Calculated properties

| Formula | Space group | System | Theory | Remark | Result | experiment |
|---|---|---|---|---|---|---|
| orthorhombic W$_{2}$TiVO$_{8}$ | Imm2 | (100) facet, 10.1 Å film | PBEsol | - | surface energy 0.94 J/m² | - |
| monoclinic TaSiC$_{2}$ | Cm | - | r2SCAN+SOC | - | computed band gap 0.00 eV | - |
| tetragonal Hf$_{2}$PdAu$_{3}$ | P4mm | - | PBEsol | - | elastic constant C33 340.1 GPa; elastic constant C44 76.72 GPa; Poisson's ratio (Hill average) 0.343 | - |
| X2-Sc$_{2}$SiO$_{5}$ | - | neutral interstitial He (He$_\text{i}$), 32-atom cell | GW (G0W0 from PBEsol) | - | computed widest gap near the Fermi level 7.098 eV; computed gap between filled and empty levels 7.098 eV | - |
| orthorhombic Ga$_{2}$SbP | Pmc2$_{1}$ | - | B3LYP | doubtful: it includes the strain energy of another functional's geometry | energy of mixing from GaP and GaSb in the P63mc structure 57.60 meV/atom | - |
| rhombohedral BaSrPtSi | R3m | (11-20) facet, 10.7 Å film | SOGGA | doubtful: it includes the strain energy of another functional's geometry | surface energy 0.70 J/m² | - |
| cubic Pb$_{2}$SiGeO$_{6}$ | Fm-3m | - | AM05 | doubtful | static dielectric constant 86.6 | - |
| cubic AlP | - | W substitutional on Al (W$_\text{Al}$), 1 in 27 | r2SCAN | doubtful: the moment doesn't fit the electron count, so bands are partly filled on this k-mesh | net spin moment of the cell 2.75 μB; largest spin moment on one atom 1.405 μB | - |
| monoclinic CaAg$_{2}$Zn$_{9}$ | C2/m | neutral vacancy on the Zn sublattice (V$_\text{Zn}$) (site 2 of 3), 36-atom cell | r2SCAN | - | mean outward shift of the defect site's first shell of neighbours -0.069 Å; largest shift of a host atom 0.200 Å | - |
| alpha-cristobalite GeO2 | P41212 | - | OFR2 | - | computed widest gap near the Fermi level 3.555 eV; computed gap between filled and empty levels 3.555 eV | GeO2 (amorphous): optical gap = 5.63 eV |
| BaCu2SnS4 | P3121 | Br substituting for S (site 1 of 2), 1 in 12 | PBEsol | - | computed widest gap near the Fermi level 0.349 eV; computed gap between filled and empty levels 0.000 eV | undoped BaCu2SnS4 (P3221): band gap = 1.96 eV (powder) |
| orthorhombic Ta$_{3}$Al | Cmcm | (001) facet, 9.3 Å film | optB88-vdW | doubtful: it includes the strain energy of another functional's geometry | surface energy 2.36 J/m² | - |
| monoclinic GdNbO$_{4}$ | P2/c | - | HSE03 | - | largest spin moment on one atom 6.939 μB | - |
| TaO2 | P21/c | (010) surface, 9.6 Å film | HSE06 | - | mean distance to the nearest neighbour 1.921 Å; distance between the film's outermost nuclei 9.432 Å; shortest distance between two atoms 1.834 Å | - |
| MgO8Cl2 | P21/c | F substituting for O (site 4 of 4), 1 in 32 | r2SCAN | - | net spin moment of the cell 1 μB; largest spin moment on one atom 0.236 μB | - |
| orthorhombic LaFe$_{2}$PN | Cmcm | - | HSE06 | - | density of states within about 0.4 eV of the Fermi level 0.368 states/eV per atom | - |
| tetragonal Hf$_{2}$TaSi$_{2}$ | P4/mbm | (100) facet, 6.8 Å film | r2SCAN | - | work function 3.93 eV | - |
| rhombohedral Mg$_{3}$Zn$_{4}$Se$_{7}$ | R3m | - | HSE06 | - | computed widest gap near the Fermi level 2.550 eV; computed gap between filled and empty levels 2.550 eV | - |
| tetragonal LaCuAuGe$_{2}$ | I-4m2 | - | HSE06 | - | density of states within about 0.2 eV of the Fermi level 0.216 states/eV per atom | - |
| orthorhombic Ga$_{7}$PAs$_{2}$Sb$_{4}$ | Imm2 | neutral Sb on the As site (Sb$_\text{As}$) (site 1 of 2), 28-atom cell, from the pure elements | PBEsol+D3(BJ) | doubtful: it includes the strain energy of another functional's geometry | formation energy 0.34 eV | - |
| monoclinic Cs$_{2}$SrZn$_{2}$S$_{4}$ | C2/m | - | r2SCAN+D3(BJ)-ATM | - | volume 27.6 Å³ per atom | - |
| orthorhombic FeAl$_{6}$ | Cmcm | Ga substitutional on Fe (Ga$_\text{Fe}$), 1 in 4 | r2SCAN | - | substitution energy 2.58 eV | - |
| cubic VMn$_{2}$Co | Fm-3m | (110) facet, 8.0 Å film | MS-PBEl | doubtful | net magnetic moment 1.37 μB per atom | - |
| tetragonal Hf$_{4}$Ni$_{3}$P$_{8}$ | P-4m2 | - | PBEsol | - | bulk modulus 167 GPa | - |